Within PBE+D3(BJ), wurtzite indium phosphide is found to have a C33 of 127.3 GPa and a C44 of 25.11 GPa. Within PBEsol, NiCo2Pd (P21/m, No. 11) ((100) plane strained biaxially by +1%) is found to have a maximum first-shell bond length around nickel of 2.686 Å and a perpendicular strain ε_⊥ along the (100) normal of -0.736 %. InSc2YN4 (P1, No. 1) was studied in LDA, where its mean atomic volume equals 12.1 Å³ per atom. LiGaTe2 (R3m) was studied in PET-MAD-S 1.6 (machine-learned potential) (remark: doubtful: it includes the strain energy of another functional's geometry), where its enthalpy of formation equals -0.27 eV per atom. Ni3Co4Mn (P-4m2, No. 115) (uniaxial strain ε = -1% along [001]) was studied in PBE, where its lattice parameter a equals 3.569 Å, its c-axis length equals 6.979 Å, its mass density equals 8.721 g/cc, its nearest-neighbor distance averaged over all atoms equals 2.477 Å, its min. Mn–1NN distance equals 2.523 Å and its maximum first-shell bond length around manganese equals 2.533 Å. ordered Sn0.5Ge0.5O2 (Pnc2, No. 30) was studied in PBEsol, where its mean atomic volume equals 10.6 Å³ per atom. Within PBEsol, hcp zinc (P63/mmc, No. 194) (at a pressure of 10 GPa) is found to have a mean atomic volume of 13.0 Å³ per atom. Experiment gives Zn (P63/mmc) at ambient pressure a volume of 15.21 Å³/atom (diffraction). stishovite (silica) was studied in LDA, where its relative energy (anatase structure taken as zero) equals -99.32 meV per atom. Within LDA, Ta2WTiO8 (Pm) is found to have a calculated E_g of 0.00 eV. Within PBEsol, Zn2MgS2Te (Imm2, No. 44) (remark: doubtful: it includes the strain energy of another functional's geometry) is found to have an enthalpy of formation of -0.78 eV per atom. Within PBEsol, Si2C3 (I-4m2) (-1.2% uniaxial strain along [001]) is found to have an E_strain of 1.839 meV per atom and a uniaxial stress (tension positive) of -4.989 GPa. Within PBE, MoLa2N2O2 (P-6m2, No. 187) (at a pressure of 2.5 GPa) is found to have a net magnetization of 0.15 μ_B/atom. VTiC2 (R-3m, No. 166) ((11-20) plane strained biaxially by -1%) was studied in PBE, where its DOS within ~0.2 eV of E_F equals 0.412 states/eV per atom, its average band velocity magnitude at E_F equals 4.103 10⁵ m/s, its E_strain equals 3.734 meV per atom and its mean in-plane normal stress in the tension-positive convention equals -6.295 GPa. WTi2ReS8 (P-6m2) (-0.8% biaxial strain in the (0001) plane) was studied in PBE (remark: doubtful: the average over energy may be far from the value at the Fermi level itself, and can even change the other way), where its DOS within ~0.4 eV of E_F equals 0.380 states/eV per atom. NbTaLiNaO6 (C2, No. 5) was studied in WC (remark: doubtful: it includes the strain energy of another functional's geometry), where its enthalpy of formation equals -2.61 eV per atom. Ni4PtFe3 (R-3m, No. 166) was studied in PBE (remark: doubtful: it includes the strain energy of another functional's geometry), where its enthalpy of formation equals -0.04 eV per atom. Within PBE+D3(BJ), TiHfSSe3 (P3m1, No. 156) (uniaxial [11-20] strain of +1.5%, laterally clamped) is found to have a nearest-neighbor distance averaged over all atoms of 2.562 Å, a min. Hf–1NN distance of 2.520 Å and a maximum first-shell bond length around hafnium of 2.663 Å. Within LDA, RhPt (R-3m) (-0.8% biaxial strain in the (0001) plane) is found to have a DOS within ~0.2 eV of E_F of 1.657 states/eV per atom and an average band velocity magnitude at E_F of 4.364 10⁵ m/s. hafnium silicate (P2, No. 3) was studied in r²SCAN, where its lowest zone-center optical phonon frequency (negative if imaginary) equals 47.92 cm⁻¹, its mean clamped-ion dielectric constant equals 2.793 and its long-wavelength refractive index n_∞ averaged over polarisation directions equals 1.671. When HfSiO4 (phase not stated) is measured, the electronic permittivity is 3.8. AuCo4Al5 (Cm) was studied in PBEsol, where its first-shell ⟨d⟩ at the Co site equals 2.534 Å. Within PBE, Sn8Cu3Au5 (C2/m, No. 12) is found to have an elastic-constant Debye temperature T_D of 188.7 K. Within PBE+D3(BJ), TiS2 (P-3m1) (-2.4% uniaxial strain along [1-100]) is found to have a lowest zone-center optical phonon frequency (negative if imaginary) of 170.8 cm⁻¹. Within r²SCAN, VMoTi2Si4 (Pmmm, No. 47) is found to have a DOS within ~0.2 eV of E_F of 0.550 states/eV per atom. Within PBE, a sheet of Ca2CuO2Br2 (+2.4% biaxial strain in its plane) is found to have a calculated E_g of 0.00 eV.